DFT-r2SCAN run on Y8Se3S4 (C2/m, no. 12) finished: bulk elastic modulus = 83 GPa
DFT-r2SCAN run on MnFeSn4 (I422) finished: bulk elastic modulus = 68 GPa
DFT-r2SCAN run on cubic TiCaO3 finished: bulk elastic modulus = 195 GPa; vs measured: TiCaO3 (orthorhombic perovskite, Pnma): bulk modulus = 181 GPa (300 K, high-pressure XRD equation of state)
DFT-r2SCAN run on Sr7Ni (C2/c) finished: bulk elastic modulus = 13 GPa
DFT-r2SCAN run on Zn2CuPt3 (P4/mmm, no. 123) finished: bulk elastic modulus = 203 GPa
DFT-r2SCAN run on Ga2Ba3Ge2 (Immm, no. 71) finished: bulk elastic modulus = 36 GPa
r²SCAN+rVV10 run on C12H26Br2N2O2 (P-1, no. 2) finished: bulk elastic modulus = 13 GPa
DFT-r2SCAN run on Ta9NbO25 (I-4) finished: bulk elastic modulus = 183 GPa